Calculated properties

crystal  space group  expt.  functional  remark  energy of formation [eV per atom]
Ga3In3N8Sc2  P3m1  -  SCAN  doubtful: it includes the strain energy of another functional's geometry  -0.66
Br2Cl4InK2Li  P1  -  MACE-MPA-0 (machine-learned potential)  -  -1.64
PbS2Se2Si  C2  -  GGA-PBEsol  -  -0.28
AlMo2Ni  Cmmm  -  HSE06 hybrid DFT  doubtful: it includes the strain energy of another functional's geometry  -0.05
HgSSeTe  C2/m  -  r2SCAN+D4  doubtful: it includes the strain energy of another functional's geometry  -0.11
ordered Na0.5Li1.5Se  P-4m2  -  r2SCAN meta-GGA  -  -1.37
Cd4MgS2Te3  Cm  -  GGA-PBEsol  -  -0.57
As4HfZr2  I-42d  -  r2SCAN meta-GGA  -  -1.02
Cd2MgSe2Te  P3m1  -  r2SCAN meta-GGA  -  -0.87
Al5TaTi2  I4/mmm  -  r2SCAN meta-GGA  -  -0.38
Zr2Ni2GaSb  I-42d  -  PET-OMat-S (machine-learned potential)  -  -0.70
Cd2Se3Zn  Cc  -  rVV10  doubtful: it includes the strain energy of another functional's geometry  -0.59
C2N2NiSSe  Cm  -  r2SCAN+rVV10  -  0.13
Nb5CN4  P-6m2  -  HSE06 hybrid DFT  doubtful: it includes the strain energy of another functional's geometry  -1.09
As2Ni2Sr  P-3m1  -  HSE06 hybrid DFT  -  -0.58
LaZrGe  P4/nmm  -  OFR2  -  -0.71
CuLuY2  P4/mmm  -  GGA-PBEsol  -  -0.06
HfLaNi  P4/nmm  -  r2SCAN-L  -  -0.30
Ag2NaRbSe2  P-3m1  -  PET-MAD-S 1.6 (machine-learned potential)  -  -0.78
HfPt2S5Se  P3m1  -  DFT-LDA  doubtful: it includes the strain energy of another functional's geometry  -0.85
Al2S2Se  Imm2  -  GGA-PBEsol  -  -0.97
AgLi3Lu3Zn2  P-62m  -  GGA-PBEsol  -  -0.15
Ag2InMg3  P4/mmm  -  r2SCAN+SOC  -  -0.18
Ba2Sr2Zn  P4/mmm  -  AM05  -  0.19
karrooite (magnesium dititanate)  Cmcm  formation enthalpy -2509 kJ/mol (298 K, NIST-JANAF thermochemical tables)  HSE06 hybrid DFT  -  -3.16
TiVGe4  F222  -  TM  -  -0.46
PbTiSe3  P-1  -  GGA-PBEsol  -  -0.80
CrNi5  F-43m  -  HSE06 hybrid DFT  not the ground state  0.13
Ga4S4SeTe  Imm2  -  PET-OMAD-S+D3(BJ) (machine-learned potential)  -  -0.64
CdO3Zn2  Cmc2_1  -  r2SCAN+rVV10  -  -1.51
In2S8Zn5  I-4m2  -  r2SCAN+D3(BJ)-ATM  doubtful: it includes the strain energy of another functional's geometry  -0.94
In3PAsSb  P3m1  -  GGA-PBEsol  -  -0.12